Calculated properties

According to PBEsol, CrVO4 (Cmmm) has a magnetic moment per atom of 0.50 μ_B/atom.
According to LDA, Co5Cu intermetallic (P-62m) has a magnetic moment per atom of 1.28 μ_B/atom.
According to LDA, Mn6IrNi intermetallic (P4/mmm) has a magnetic moment per atom of 0.00 μ_B/atom.
At the MS2 level, L12 Pt3Mn (Pm-3m) (fixed Pt3Zn cell) shows a magnetic moment per atom of 1.09 μ_B/atom. Experimentally, unstrained Pt3Mn (Cu3Au type, Pm-3m) has a saturation moment per atom of 1.01 μB (0 K, ordered state).
According to RPBE, titanium ruthenium iron oxide (Ti2RuFeO6) (R3) has a magnetic moment per atom of 0.40 μ_B/atom.
According to PBEsol, Cr2AgTe4 (Fd-3m) (-0.5% biaxial strain in the (001) plane) has a magnetic moment per atom of 0.78 μ_B/atom.
At the PBE+D3(BJ) level, VMoS2Se2 (P-6m2) (on the lattice of WMoS2Se2) shows a magnetic moment per atom of 0.14 μ_B/atom.
According to AM05, strontium copper tungstate (Fm-3m) (remark: doubtful: the run may have ended in a false, metastable or unconverged electronic or spin state) has a magnetic moment per atom of 0.00 μ_B/atom.
According to PBEsol, titanium hafnium niobium oxide (TiHf2NbO8) (P2) (under uniaxial strain of -1.5% in the [010] direction) has a magnetic moment per atom of 0.06 μ_B/atom.
According to r2SCAN, Co2ZrSnH6 (Amm2) has a magnetic moment per atom of 0.29 μ_B/atom.
According to PBEsol, neodymium vanadium oxide (NdVO3) (Pm-3m) (3 GPa) has a magnetic moment per atom of 0.71 μ_B/atom.
At the PBEsol level, manganese zinc aluminum telluride (MnZnAl4Te8) (C2) ((001) plane strained biaxially by -0.5%) shows a magnetic moment per atom of 0.36 μ_B/atom.
At the PBE+U level, K2Co2O3F2 (Cm) shows a magnetic moment per atom of 0.00 μ_B/atom.
At the PBEsol level, vanadium(IV) oxide (Imma) (AFM, alternating (100) planes) shows a magnetic moment per atom of 0.00 μ_B/atom.
At the HSEsol level, copper cadmium tin oxide (Cu2CdSnO4) (P-3m1) (20 GPa) shows a magnetic moment per atom of 0.06 μ_B/atom.
According to LDA, titanium disilicide (Fm-3m) has a magnetic moment per atom of 0.00 μ_B/atom.
At the PBE0 level, Na2MnCl4 (Pbam) (spins ferromagnetic) shows a magnetic moment per atom of 0.71 μ_B/atom.
At the PBE0 level, mercury manganese oxide (Hg2Mn3O8) (C2/m) shows a magnetic moment per atom of 0.69 μ_B/atom.
According to PBE, LaCrGe3 (P63/mmc) (spins ferromagnetic) has a magnetic moment per atom of 0.27 μ_B/atom. In the lab, LaCrGe3 (hexagonal, P63/mmc) shows a saturation moment per atom of 0.25 μB.
According to r2SCAN, copper iron platinum fluoride (CuFePt2F12) (P-1) has a magnetic moment per atom of 0.31 μ_B/atom.
According to r2SCAN, W2VN3 (C2/m) has a magnetic moment per atom of 0.00 μ_B/atom.
At the MS2 level, cubic Heusler Mn3Ga (AFM, alternating (110) planes) shows a magnetic moment per atom of 0.00 μ_B/atom. When Mn3Ga (cubic D0_3, Fm-3m) is measured, the saturation moment per atom is 0.133 μB (film, 300 K, on V-buffered MgO, possible atomic disorder).
At the RPBE level, niobium iron gallium carbide (Nb3Fe3Ga2C2) (P-4m2) (fixed Cr3Fe3Ga2C2 cell) shows a magnetic moment per atom of 0.34 μ_B/atom.
At the r2SCAN level, PbCaFeNbO6 (F-43m) shows a magnetic moment per atom of 0.19 μ_B/atom.